| Crystal | Symmetry | Case | expt. | Method | Remark | Result |
|---|---|---|---|---|---|---|
| GdFe₃(BO₃)₄ | R32 | - | - | r2SCANh | - | elastic constant C33 221 GPa; elastic constant C44 51.8 GPa; elastic constant C66 75.4 GPa |
| MnSiO₃ clinopyroxene | - | - | volume 11.39 Å³/atom (diffraction) | PBE+D3 | D3 may have made this false | volume 11.6 Å³ per atom |
| 1T-VSe₂ | - | - | - | HSEsol | in its own antiferromagnetic order | net magnetic moment 0.00 μB per atom |
| rock-salt TmTe | - | 4f electrons treated as valence | a = 6.34 Å (NaCl type) | r2SCAN meta-GGA | - | lattice constant a 6.256 Å |
| Cs₂W₃O₉(TeO₃) | P6₃ | cell and ions relaxed in r2SCAN+rVV10 | - | r2SCAN meta-GGA | of the electrons alone, at long wavelengths | refractive index 2.05; birefringence 0.149 |
| LiN3 | C2/m | - | formation enthalpy 2.6 kcal/mol (298 K) | rev-vdW-DF2 | - | formation energy -0.21 eV per atom |
| kyawthuite (BiSbO₄) | C2/c | - | - | r2SCAN, corrected for spin-orbit coupling | - | calculated least direct gap 3.21 eV |
| pyrochlore La₂Hf₂O₇ | Fd3̄m | - | - | r2SCAN meta-GGA | - | volume 14.2 Å³ per atom |
| Hg2SO4 | P2/c | - | - | revPBE | - | calculated least direct gap 2.66 eV |
| Cs2In2(Te4O10)(TeO3)2 | P-1 | on the r2SCAN structure | - | DD-r2SCANH with spin-orbit coupling | - | calculated least direct gap 5.66 eV |
| CsErZnSe3 | Cmcm | - | a = 4.117, b = 15.816, c = 10.857 Å (153 K, diffraction, on the paper's own axes) | r2SCAN meta-GGA | - | lattice constant a 4.124 Å; lattice constant b 16.074 Å; lattice constant c 10.878 Å |
| SrCd2Sb2 | P-3m1 | - | volume 30.04 Å³/atom (diffraction) | optB88-vdW | - | volume 30.9 Å³ per atom |
| CdCl₂ | R3̄m | - | - | PBE+D3 | - | highest phonon at Γ with LO-TO splitting 228 cm⁻¹ |
| MnSn₂ | I4/mcm | - | formation enthalpy -27.4 kJ/mol (tetragonal, 298 K) | r2SCAN meta-GGA | - | formation energy 0.02 eV per atom |
| BaCuB₂O₅ | C2 | - | - | r2SCAN0 | - | calculated band gap 5.48 eV |
| MgCu₂ Laves phase | - | - | a = 7.05 Å (cubic Laves, MgCu2 type) | HSE06+D3 | - | lattice constant a 6.900 Å |
| AuI | P42/ncm | - | - | HSE06 hybrid DFT | - | calculated band gap 3.64 eV |
| delafossite LaCuO₂ | R3̄m | - | a = 3.833, c = 17.092 Å (delafossite) | r2SCANh | - | lattice constant a 3.844 Å; lattice constant c 16.918 Å |
| K₃GdF₆ | P2₁/c | - | - | HSE06+D3 | - | net magnetic moment 0.70 μB per atom |
| tetragonal BiOBr | P4/nmm | - | - | r2SCAN+D3 | the highest polar mode's | TO phonon at Γ 474 cm⁻¹ |
| alpha-Sm | R3̄m | - | longitudinal speed of sound 2.875 km/s (293 K), transverse speed of sound 1.618 km/s (293 K), Debye temperature 147 K (calorimetric) | SCAN | - | longitudinal speed of sound 2.92 km/s; transverse speed of sound 1.66 km/s; Debye temperature 171 K |
| alpha-Ti | P63/mmc | - | volume 17.66 Å³/atom (diffraction) | SCAN | - | volume 17.2 Å³ per atom |
| CuSO4·5H2O | P-1 | - | - | DFT (PBE) | - | net magnetic moment 0.05 μB per atom |
| alpha-Al2O3 | R-3c | on the r2SCAN structure | band gap 8.7 eV (α, single crystal) | TASK | - | calculated least direct gap 8.68 eV |
| cubic Sc2O3 | Ia-3 | - | a = 9.845 Å (cubic) | HSE06+D3 | - | lattice constant a 9.749 Å |
| monoclinic MoO2 | P21/c | - | - | RPBE | - | spin moment of Mo 0.00 μB |
| TbMnO3 | Pnma | - | volume 11.49 Å³/atom (diffraction) | rev-vdW-DF2 | - | volume 11.3 Å³ per atom |
| rock-salt HfC | Fm3̄m | - | - | r2SCAN+rVV10 | - | volume 12.4 Å³ per atom |
| Tl₂Cd₂(SO₄)₃ | P2₁3 | - | - | r2SCAN0 | - | calculated band gap 7.08 eV |
| CaZnOS | P6₃mc | - | - | vdW-DF2 | - | formation energy -2.12 eV per atom |
| Cs₂Ag₂TiS₄ | P4₂/mcm | cell and ions relaxed in r2SCAN+rVV10 | - | CAM-B3LYP | - | calculated least direct gap 5.69 eV |
| CdSb-type ZnSb | - | - | volume 24.41 Å³/atom (diffraction) | DFT-LDA | - | volume 23.0 Å³ per atom |